compound, space group, case, method, remark, result, experimental value
Sr3PdP4, Immm, "(100) surface, 11.5 Å film", HISS, -, E_vac − EF 3.55 eV, -
F8Mn3Zn, C222, "neutral vacancy on the fluorine sublattice (site 3 of 3), 36-site supercell", r2SCAN, not the ground state, net spin magnetisation per cell 44 μ_B; maximum spin magnetic moment on a single atom 4.449 μ_B, -
S2V, Cmce, "2D sheet, thickness 1 layer", mBEEF, -, electron affinity χ 5.82 eV, -
tetragonal AsCu3S4, -, -, N12, "doubtful: the average over energy may be far from the value at the Fermi level itself, and can even change the other way", density of states within about 0.4 eV of the Fermi energy 0.233 states/eV per atom, -
Cs2IrFCl5, I4mm, -, r2SCAN, -, formation energy from the elements -1.63 eV atom⁻¹, -
CuFeSb, R3m, -, SOGGA, -, density of states within about 0.2 eV of the Fermi energy 0.668 states/eV per atom; spin polarization near the Fermi level -23.96 %; maximum spin magnetic moment on a single atom 2.704 μ_B, "CuFeSb (P4/nmm): ordered moment 1.5 μB (for Fe, neutron powder diffraction)"
CHf2N5Zr4, Pmmm, "sulfur-on-nitrogen substitution (site 1 of 3), 1 of 20 replaced", SevenNet-l3i5 (machine-learned potential), -, substitutional energy 1.85 eV, -
CaRhSn2, -, "thin (001)-oriented layer, with a thickness of about 15 Å", PBEsol, -, E_vac − EF 4.06 eV, -